Simulation summary

Task: estimate the r²SCAN+D3(BJ) result for W2SSe2Te in P3m1 (ordered P3m1 structure with 0% unlike-atom pairs).
Answer: volume 20.9 A^3/atom

Q: What does PW91 give for CaTi4P6O24 in R-3 (+2.25% [0001] uniaxial strain, lateral dimensions fixed) (remark: doubtful)?
A: The directional harmonic mean hole mass ⟨1/m_h*⟩⁻¹ is 5.715 m₀.

Task: estimate the rev-vdW-DF2 result for Al.
Answer: volume 16.6 A^3/atom
Experimentally, it has a volume of 16.60 Å³/atom (diffraction).

Task: estimate the PBEsol result for Pt5NiGe2Si2 in Cm (-3% biaxial strain in the (001) plane, other dimensions held).
Answer: DOS at E_F 0.336 states/eV per atom

Task: estimate the r2SCAN result for HfSi in Cmmm (on the lattice of TiSi).
Answer: transverse sound velocity v_t of the polycrystalline aggregate 2.913 km/s and θ_D from elastic constants 399.1 K

Task: estimate the PBE result for Co5Pd3Si2Ge2 in Pmm2.
Answer: volume 12.6 A^3/atom

Q: What does PET-OMAD-S (machine-learned potential) give for MgTlH3 in Pm-3m (+1% (110) biaxial strain)?
A: The strain energy per atom is 0.579 meV per atom and the average in-plane stress (tensile positive) is 0.734 GPa.

Task: estimate the PBE+U result for K3Eu2AuAs2 in P63/mmc.
Answer: magnetic moment 1.96 Bohr magnetons per atom

Task: estimate the PET-OMAD-S (machine-learned potential) result for α-Ga2O3 in R-3c (-1.2% [11-20] uniaxial strain).
Answer: volume 9.7 A^3/atom
Measurements on unstrained Ga2O3 (C2/m) find a volume of 10.44 Å³/atom (273 K, diffraction).

Q: What does PBEsol give for La2CdSnO6 in P21/c (shear strain of +3.6% between the [100] and [010] directions)?
A: The strain energy per atom is 2.988 meV per atom and the σ_shear is 1.893 GPa.

Task: estimate the r2SCAN result for HfSi2GeO8 in P-1.
Answer: volumetric mass density 6.521 g cm⁻³, avg. NN distance r_NN 1.810 Å, cell length a 4.413 Å, lattice parameter b 5.210 Å, c lattice constant 5.210 Å and mean bond length between the Hf site and its 6 nearest neighbours 2.039 Å

Q: What does PBE give for Heusler MnNi2Ge (under 7.5 GPa pressure)?
A: The near-Fermi-level density of states (DOS, window half-width ≈ 0.2 eV) is 0.664 states/eV per atom, the ⟨v_F⟩ is 4.038 10⁵ m/s, the spin polarization P close to the Fermi level is -25.28 % and the maximum site-projected spin moment is 3.348 μ_B.

Task: estimate the PBEsol result for ordered Ta1.5Nb1.5Ga in Pmm2.
Answer: ΔE_f -0.16 eV per atom

Task: estimate the PET-MAD-S 1.6 (machine-learned potential) result for CdZn3S3Se in Pm.
Answer: volume 21.7 A^3/atom

Task: estimate the GFN1-xTB (tight binding) result for Pb3Se2Te in P-3m1 (-1.5% (0001) biaxial strain) (remark: without LO-TO splitting).
Answer: highest phonon wavenumber at q = 0 (without LO–TO splitting) 190 cm⁻¹

Q: What does SevenNet-0 (machine-learned potential) give for RuNi6Al in P4/mmm (-0.8% [110] uniaxial strain)?
A: The volume is 11.4 A^3/atom.

Task: estimate the PBEsol result for Ti2Nb2MoN5 in Cm (+3.6% (001) biaxial strain, out-of-plane dimension fixed).
Answer: near-Fermi-level density of states (DOS, window half-width ≈ 0.2 eV) 0.494 states/eV per atom, strain energy per atom 55.19 meV per atom and average in-plane stress (tensile positive) 22.73 GPa

Task: estimate the LAK result for Ge3SiO8 in C2/m (+1% uniaxial strain along [001]).
Answer: volume 9.1 A^3/atom

Task: estimate the PBE+D3 result for ordered Cd0.25Mg0.75O in P4mm.
Answer: computed VBM–CBM gap 0.00 eV

Task: estimate the MACE-MPA-0 (machine-learned potential) result for simple cubic Ge in Pm-3m.
Answer: Hill-averaged shear modulus G_H 27.48 GPa, Young's modulus (Voigt–Reuss–Hill average) 71.99 GPa, C11 150.3 GPa, C12 19.48 GPa and C44 13.99 GPa
In experiments on Ge (Fd-3m), the shear modulus is 55.7 GPa (isotropic average) and the Young's modulus is 138 GPa.

Task: estimate the PBEsol result for Sn2ZrTiO6 in P4mm.
Answer: ΔE_f -2.46 eV per atom

Task: estimate the PET-OMat-S+D3(BJ) (machine-learned potential) result for TeSe in P3221 (+0.8% (0001) biaxial strain) (remark: without LO-TO splitting).
Answer: highest phonon wavenumber at q = 0 (without LO–TO splitting) 181 cm⁻¹

Q: What does PBEsol give for Ca2Pb3Ga3 in P-4m2 (at the lattice parameters of Ca2Pb3Si3)?
A: The near-Fermi-level density of states (DOS, window half-width ≈ 0.2 eV) is 0.397 states/eV per atom.

Q: What does MACE-MPA-0 (machine-learned potential) give for LiO in P42/mmc?
A: The ΔE_f is -1.23 eV per atom.
When Li2O2 (P63/mmc) is measured, the formation enthalpy is -634.3 kJ/mol (298.15 K).

Q: What does PET-MAD-S 1.6 (machine-learned potential) give for Ti2PtPdSi4 in Pm?
A: The min. optical phonon freq. at Γ (imag. as negative) is 71.70 cm⁻¹.

Task: estimate the LDA result for V3PdZn8 in P4/mmm (remark: not the ground state; doubtful: it includes the strain energy of another functional's geometry).
Answer: ΔE_f -0.03 eV per atom

Task: estimate the rev-vdW-DF2 result for ordered Sn0.2Si0.3Ge0.5 in R3m.
Answer: near-Fermi-level density of states (DOS, window half-width ≈ 0.2 eV) 0.070 states/eV per atom

Q: What does r2SCAN give for MgVAsO6 in Cm (+1.5% [001] uniaxial strain)?
A: The computed VBM–CBM gap is 2.50 eV.

Task: estimate the PW91 result for W2N in P-31m (at the lattice parameters of Ta2N) (remark: doubtful).
Answer: near-Fermi-level density of states (DOS, window half-width ≈ 0.2 eV) 0.565 states/eV per atom

Q: What does optB88-vdW give for Zn2GeGa5 in P3m1 (remark: doubtful)?
A: The near-Fermi-level density of states (DOS, window half-width ≈ 0.2 eV) is 0.357 states/eV per atom.

Task: estimate the LDA result for Ni9GaAl2 in P4/mmm.
Answer: volume 10.6 A^3/atom

Task: estimate the Stillinger-Weber (force field) result for Hg2Cd4Se3Te3 in P3m1.
Answer: volume 30.7 A^3/atom